First-principles data

r²SCAN gives Ni4RhIn intermetallic (P3m1, trigonal) a magnetic moment per atom of 0.5 Bohr magnetons per atom.
r2SCAN+U gives CsFeSiO4 (F-43m, cubic) a density of 3.60 g/cc.
r²SCAN gives the yttrium boride Y7B (P21, monoclinic) a mean atomic volume of 31 Å³ per atom.
r2SCAN+U predicts that CdMn3Ti2O8 (P2221) has an energy gain ΔE of the spin-spiral (SS) state vs. the lowest collinear state of 0.0 meV per magnetic atom, a fraction of the spin-twist energy cost canceled by competing exchange interactions of 15 %, an angular deviation δθ from collinearity for the nearest twisted spin pair in the magnetic spiral of 0.00 degrees and a twist rate of the spin spiral of 0 ° per nm.
r²SCAN gives the palladium silver germanide Pd3AgGe (P21/c, monoclinic) a mean atomic volume of 15 Å³ per atom.
PBEsol+DMFT at 600 K with a fixed double counting, paramagnetic gives the vanadium zinc nitride V3ZnN (R-3m, rhombohedral) (double counting: fixed, bands: pbesol, kelvin: 600) a gap in the paramagnetic DMFT spectral function of 0.0 eV, a mass enhancement m*/m from DFT+DMFT of 1.50, a linear specific-heat coefficient γ (DMFT, per f.u.) of 30.8 mJ/(mol K²), a largest long-lived local moment along one axis in paramagnetic DMFT of 0.50 μB and a largest DMFT instantaneous on-site magnetic moment (z component) of 1.95 μB.
r2SCAN+rVV10 gives Mg2WSe5 (P-1) a ΔHf of -0.9 eV atom⁻¹.
r2SCAN+rVV10 gives WOI2 (Pmmn) a density of 6.63 g/cc, a formation energy ΔEcp relative to the most competing phases of 61 meV/atom and an atomisation energy per atom of 4.41 eV atom⁻¹.
r²SCAN gives the lanthanum magnesium gallium oxide LaMg2GaO5 (Cmcm, orthorhombic) a density of 5.57 g/cc, a formation energy ΔEcp relative to the most competing phases of 118 meV/atom and an atomisation energy per atom of 5.56 eV atom⁻¹.
r2SCAN+U predicts that Cu2Mn(PO4)2 (P1, triclinic) has a ΔHf of -2.0 eV atom⁻¹.
r²SCAN gives ScBe3P3 (P63/mmc) a magnetic moment per atom of 0.0 Bohr magnetons per atom.
r²SCAN gives monoclinic copper(II) fluoride a max. atomic moment of 0.74 μB, a volume magnetization μ0M of 0.00 T and an energy gain of the FM state over the most stable alternative spin configuration of -26 meV per magnetic atom. When it is measured, the ordered moment is 0.75 μB (for Cu, at 1.9 K, by neutron diffraction, on a powder).
r²SCAN gives a (105) slab of calcium manganese beryllium phosphide CaMnBeP2 (P4/nmm, tetragonal) (remark: perhaps lowered by a distortion) a surface energy σ of 0.6 J/m^2.
r2SCAN+D4 predicts that a (01-18) slab of As2PoSe2 (R-3m, rhombohedral) has a surface energy σ of 0.3 J/m^2.
r²SCAN predicts that CoNi2 (Pnma) has a mean atomic volume of 11 Å³ per atom.
r²SCAN predicts that Sr2InGaO5 (P21/c) has a mean atomic volume of 14 Å³ per atom.
r2SCAN+U+rVV10 predicts that Fe2O3 (C2/m) has a mean atomic volume of 11 Å³ per atom. In the lab, Fe2O3 (R-3c) shows a volume of 10.09 Å³/atom (diffraction).
r²SCAN gives Ni3Pd5Ag intermetallic (I4mm, tetragonal) a density of 10.89 g/cc, a formation energy ΔEcp relative to the most competing phases of 24 meV/atom, an atomisation energy per atom of 4.15 eV atom⁻¹ and a DOS at EF of 0.70 per eV per atom.
r2SCAN+rVV10 gives GeTa2Te6 (C2/m, monoclinic) a density of 8.19 g/cc, a formation energy ΔEcp relative to the most competing phases of 28 meV/atom, an atomisation energy per atom of 4.28 eV atom⁻¹ and a DOS at EF of 0.36 per eV per atom.
r²SCAN predicts that the chromium nickel silicide CrNiSi (Pnma, orthorhombic) has a density of 6.25 g/cc, a formation energy ΔEcp relative to the most competing phases of -62 meV/atom, an atomisation energy per atom of 4.69 eV atom⁻¹ and a DOS at EF of 0.45 per eV per atom.
r²SCAN predicts that TiNbNi2 (P21/c) has a ΔHf of -0.3 eV atom⁻¹.
PBEsol+DMFT at 300 K with a fixed double counting predicts that the niobium vanadium nitride Nb4VN6 (P-6c2, hexagonal) (double counting: fixed, bands: pbesol, kelvin: 300) has a magnetic-ion contribution to the states at the poorer edge of the DMFT gap (0 if there is no gap or a wide band sets it) of 0.00 %.
r²SCAN gives a (100) slab of neodymium nickel platinum oxide Nd2NiPtO6 (P21/c, monoclinic) a surface energy σ of 1.7 J/m^2.
r²SCAN predicts that the tantalum silicide Ta3Si (I-4, tetragonal) has a magnetic moment per atom of 0.0 Bohr magnetons per atom.
r²SCAN predicts that Ru3Pd intermetallic (P-6m2, hexagonal) has a density of 12.27 g/cc, a formation energy ΔEcp relative to the most competing phases of 62 meV/atom, an atomisation energy per atom of 5.69 eV atom⁻¹ and a DOS at EF of 0.69 per eV per atom.
r2SCAN+rVV10 predicts that the cobalt gallium selenide CoGa2Se3 (C2/m, monoclinic) has a ΔHf of -0.4 eV atom⁻¹.
r²SCAN predicts that Ba2SnMo2O10 (P-1) (no spin) has a mean atomic volume of 17 Å³ per atom.
isotropic Eliashberg theory in r2SCAN gives CaPd4Si2 (P42/mnm) a superconducting critical temperature Tc (isotropic Migdal–Eliashberg, r2SCAN) of 0.2 K.
r2SCAN+rVV10 gives CuAlSn2O6 (Pc) a magnetic moment per atom of 0.0 Bohr magnetons per atom.
HSE06 gives the zinc vanadium oxide Zn2V3O8 (P63mc, hexagonal) (remark: the magnetic order is undecided) a max. atomic moment of 0.79 μB, a volume magnetization μ0M of 0.25 T and an energy gain of the FM state over the most stable alternative spin configuration of 0.0 meV per magnetic atom.
HSE06 gives TlSr4Hf12TaO32 (P1, triclinic) a mean atomic volume of 13 Å³ per atom.
r²SCAN predicts that Ca3Ti2VN6 (P-3m1) (remark: the magnetic order is undecided) has a max. atomic moment of 0.88 μB, a volume magnetization μ0M of 0.09 T, a magnitude of the spin polarization at the Fermi level of 84 % and an energy gain of the FM state over the most stable alternative spin configuration of 0.0 meV per magnetic atom.